Within MACE-MPA-0 (machine-learned potential), In2Fe3B2 in Cmmm is found to have a bulk modulus of 121 GPa.

Within PBEsol, CsPH in C2/m is found to have a bulk modulus of 12 GPa.

Within MACE-MPA-0 (machine-learned potential), GaSeO in P1 (remark: doubtful) is found to have a bulk modulus of 60 GPa.

Within MACE-MPA-0 (machine-learned potential), SnHf3 in Pm-3m is found to have a bulk modulus of 126 GPa.

Within r2SCAN+rVV10, PtSnSe4 in C2/m is found to have a bulk modulus of 43 GPa.

Within PET-MAD-S 1.6 (machine-learned potential), Zn3RhHf2 in P4mm is found to have a bulk modulus of 114 GPa.

PtCo3Fe2 in P-3m1 was studied in PET-OMat-S (machine-learned potential), where its bulk modulus equals 181 GPa.

Within PET-OMAD-S (machine-learned potential), Na2BaGeSSe3 in P1 is found to have a bulk modulus of 28 GPa.

ordered Si0.5Sn0.5 in P6_3mc was studied in r2SCAN, where its bulk modulus equals 64 GPa.

Within EAM (force field), Cu5Ni3 in P4mm is found to have a bulk modulus of 150 GPa.

Cu2Au3 in R-3m was studied in PET-OMAD-S (machine-learned potential), where its bulk modulus equals 159 GPa.

Experimentally, TaC (Fm-3m) has a bulk modulus of 344 GPa (room-temperature experiment of Brown et al. 1966). rock-salt tantalum monocarbide was studied in WC, where its bulk modulus equals 344 GPa.

BiGaTeO6 in P312 was studied in HSE06, where its bulk modulus equals 152 GPa.

Within PBEsol, AlAuSc in P-62m is found to have a bulk modulus of 117 GPa.

Rn in P63/mmc was studied in PET-MAD-S 1.6+D3(BJ) (machine-learned potential), where its bulk modulus equals 4 GPa.

FeZrSi in P4/nmm was studied in HISS, where its bulk modulus equals 156 GPa.

Within PET-MAD-S 1.6 (machine-learned potential), PbAgLa in P6_3mc is found to have a bulk modulus of 60 GPa.

Within r2SCAN, ZrPtAu7 in Imm2 is found to have a bulk modulus of 151 GPa.

Within MACE-MPA-0 (machine-learned potential), B2 RuTi in Pm-3m is found to have a bulk modulus of 232 GPa.

Within HSE06, AlMo4 in I4/m is found to have a bulk modulus of 245 GPa.

Within PET-OMat-S (machine-learned potential), Al4PtSi in P4/mmm is found to have a bulk modulus of 91 GPa.

Within MACE-MPA-0 (machine-learned potential), SnMg2S4 in Cmc2_1 is found to have a bulk modulus of 47 GPa.

Ru5IrTaTi in Pmm2 (in the unit cell of TiTaIrCo5) was studied in r2SCAN, where its bulk modulus equals 602 GPa.

Within PBEsol, ScYLi2Se4 in P2/m is found to have a bulk modulus of 49 GPa.